* Na-Sr-Zn-Bi compound NaSrZnBi in F$\bar{4}$3m, #216: r²SCAN D$_{calc}$ 5.381 g/cm3, mean nearest-neighbor separation 3.379 Å, length of lattice vector a 7.804 Å, average of the 8 shortest interatomic distances from the Zn site 3.379 Å
* silver lithium rhodium hydride Ag$_2$LiRhH$_6$ in P$\bar{3}$m1, #164: GGA-PBEsol heat of formation -0.09 eV/atom
* Zn$_7$Se$_2$S$_4$Te in Cm, #8: r²SCAN heat of formation -0.86 eV/atom
* magnesium nitride in R$\bar{3}$c, #167, under 4 GPa: r²SCAN (remark: without LO-TO splitting) highest-frequency Γ mode without LO–TO splitting 601 cm^-1
* Lu-In compound Lu$_2$In in P6$_3$/mmc, #194, using the Y$_2$In cell parameters: SevenNet-l3i5 (machine-learned potential) minimum optical phonon frequency ω$_{min}$ at the Γ point (imaginary modes negative) 32.16 cm^-1
* titanium vanadium carbide TiV$_2$C in Cmcm, #63: HSE heat of formation -0.52 eV/atom
* Ga$_7$P$_3$As$_2$Sb$_2$ in R3m, #160: PET-OMat-S (machine-learned potential) c$_{44}$ 32.19 GPa, Poisson's ratio ν$_H$ in the Hill approximation 0.244, calculated Vickers hardness (empirical relation) 5.415 GPa, polycrystalline longitudinal elastic wave velocity v$_l$ 4.708 km s⁻¹, polycrystalline shear wave velocity 2.739 km s⁻¹, Debye characteristic temperature from elastic data 312.9 K
* strontium scandium sulfide SrSc$_2$S$_4$ in I422, #97: EV93 hole eff. mass (directional harmonic avg.) 1.344 mₑ
* V-Sn compound V$_2$Sn in I4/mmm, #139: PET-OMAD-S (machine-learned potential) V/N 15.4 Å³/atom
* ZnTlAlS4 in I-4: HSE calculated electronic band gap 2.39 eV
* Fr$_6$H$_2$BrCl$_3$ in Cm, #8, +3% (100) biaxial strain: HSE calculated lowest direct band-gap energy E$_{dir}$ 3.577 eV
* Ca2Ta2O7 in Fd-3m, -3% uniaxial strain along [111]: MS0 V/N 12.8 Å³/atom [measured: unstrained Ca2Ta2O7 (Fd-3m): volume 12.67 Å³/atom (diffraction)]
* InGaN2 in P-4m2, +2% biaxial strain in the (100) plane: GGA-PBEsol V/N 13.7 Å³/atom
* Ag$_2$PbSnS$_2$Se$_2$ in C2, #5: SevenNet-0 (machine-learned potential) bulk modulus B 20 GPa
* Mo-Ir-Rh compound Mo$_2$IrRh in P4/mmm, #123, +2.4% (001) biaxial strain: GGA-PBEsol minimum optical phonon frequency ω$_{min}$ at the Γ point (imaginary modes negative) 119.6 cm^-1
* magnesium cadmium telluride Mg$_2$CdTe$_3$ in Cmc2$_1$, #36: SOGGA11-X V/N 34.7 Å³/atom